Crystal; Space group; Case; lab value; Theory; Remark; Result
Pt2GeSi; -; (100) film, about 10 Å thick ({110} on the underlying tetragonal axes); -; r2SCAN+rVV10; doubtful; work function 4.93 eV
ordered NaTa0.5Nb0.5O3; R-3; (11-20)-oriented surface, 8.3 Å film; -; WC; -; conduction band minimum below the vacuum level 3.84 eV
CoCu5; P2/m; -; -; RPBE; -; "N(E) within ~0.2 eV of EF 0.549 states/eV per atom; degree of spin polarisation around EF -42.67 %; max. atomic spin moment ms 1.417 μ_B"
η-AuSn4; Ccce; -; -; optB88-vdW; -; calculated Eg 0.00 eV
MgZn5O6; P3m1; neutral O interstitial, 36-atom cell, from the pure elements; -; r2SCAN; -; formation energy E_f 1.67 eV
CrB-type YbSi; Cmcm; (001) surface, 15.3 Å film; -; PBEsol; -; work function 3.40 eV
InS; P6_3/mmc; sheet, 2 layers; bulk InS (β, orthorhombic, Pnnm): band gap = 2.07 eV (indirect); HSEsol; -; calculated Eg 2.21 eV
ordered Hf0.75Ti0.25O2; I-42m; -; -; LDA; -; "a-axis lattice constant 4.949 Å; cell length c 10.19 Å; density 9.470 g/cc; mean nearest-neighbour distance 1.961 Å; average bond length from Hf to its 4 closest atoms 2.067 Å"
C; I4_1/amd; O_i^{×}, under -1% of biaxial strain in the (001) plane, 32-atom cell, from the pure elements; -; LDA; doubtful: it includes the strain energy of another functional's geometry; formation energy E_f 7.27 eV
TaN; P-62m; (10-10)-oriented surface, 16.5 Å film; -; PBEsol; -; N(E) within ~0.2 eV of EF 0.236 states/eV per atom
GeSiO4; Cmmm; (010) surface, 12.4 Å film; -; PBE0@PBE; -; calculated lowest direct band-gap energy E_dir 4.822 eV
BiSb; P2/m; (0 0 1)-oriented surface, 6.4 Å film; -; PBEsol; doubtful: the k-points may have missed a band edge, or a crossing of bands; conduction band minimum below the vacuum level 3.72 eV
orthorhombic GeS; Pnma; sheet, 3 layers; bulk GeS (Pnma): smallest direct gap = 1.6 eV (single crystal, room-temperature absorption); HSE06@PBE; -; calculated lowest direct band-gap energy E_dir 2.164 eV
NbPO5; P4/nmm; (100) surface, 16.1 Å film; -; PBEsol; -; surface energy per unit area 1.25 J m⁻²
NiCu; C2/m; -; -; PET-OMat-S (machine-learned potential); -; formation energy per atom 0.02 eV per atom
wurtzite GaN; P63mc; (10-10) surface, 5.5 Å film; bulk GaN (2H, P63mc): band gap = 3.4 eV; vdW-DF2; -; calculated Eg 1.88 eV
Fe3CoPtNi; Amm2; (0 1 0)-oriented surface, 5.6 Å film; -; PBE; -; work function 4.74 eV
CaMnAsBi; I-4m2; Ni_Mn, under +3% of biaxial strain in the (001) plane (on the ordered crystal's own axes), 1 in 10; -; HSE06; -; max. atomic spin moment ms 4.250 μ_B
monoclinic In2Ge2O7; -; (1 1 0)-oriented surface, 5.2 Å film; -; LDA; -; E_vac − E_VBM 7.71 eV
ordered Ta0.5Nb0.5C; R-3m; V_Nb^{×}, 28-atom cell, from the pure elements; -; r2SCAN; -; formation energy E_f 3.86 eV
MnNiP; P-62m; Se_P (next to 3 Mn and 6 Ni), 16.7% Se; -; PBE; -; "N(E) within ~0.4 eV of EF 0.678 states/eV per atom; degree of spin polarisation around EF -39.03 %; cell spin magnetic moment 13.39 μ_B; max. atomic spin moment ms 2.225 μ_B"
HfSSe; P2/m; sheet, 3 layers; -; r2SCAN+D3(BJ); -; effective mass of electrons 0.38 m0
NiAl; -; (110) film, about 14 Å thick, with Ge for the outermost Al; -; PBEsol; -; N(E) within ~0.2 eV of EF 0.433 states/eV per atom
Ga3PAs2; P3m1; Si substituting for As (site 1 of 4), 1 in 12; -; LDA; -; "a-axis lattice constant 3.913 Å; cell length c 19.15 Å; mean dopant–neighbour distance over the 4 closest atoms 2.349 Å; relative change in mean atomic volume -0.316 %"
ZrMoS4; Pmma; Br substituting for S (next to 2 Mo and 1 Zr), 6.25% Br; -; PBE+D3(BJ); -; N(E) within ~0.4 eV of EF 0.510 states/eV per atom
pyrochlore Sn2Ta2O7; -; -; -; SCAN; -; calculated Eg 1.62 eV
MnFeGe4; I422; (1 0 0)-oriented surface, 11.7 Å film; -; PBEsol; -; "mean nearest-neighbour distance 2.416 Å; film thickness t from the outermost nuclear positions 10.74 Å; shortest interatomic distance 2.341 Å"
CdZn5STe5; P3m1; -; -; PBEsol; -; "calculated maximum gap around the Fermi energy 0.201 eV; calculated HOMO-LUMO gap 0.201 eV"
SnGe2; P-3m1; (11-20)-oriented surface, 8.6 Å film, hydrogen-capped; -; LDA; -; E_vac − E_VBM 4.37 eV
InSbGaAl2As5; Cm; -; -; PW91; doubtful: it includes the strain energy of another functional's geometry; formation energy per atom -0.21 eV per atom
fluorite-type PtAl2; Fm-3m; (110) surface, 6.3 Å film; -; optB86b-vdW; -; work function 4.73 eV
B1 ZnO; -; Li_i^{×}, 32-atom cell; -; r2SCAN; -; largest displacement of a host atom 0.311 Å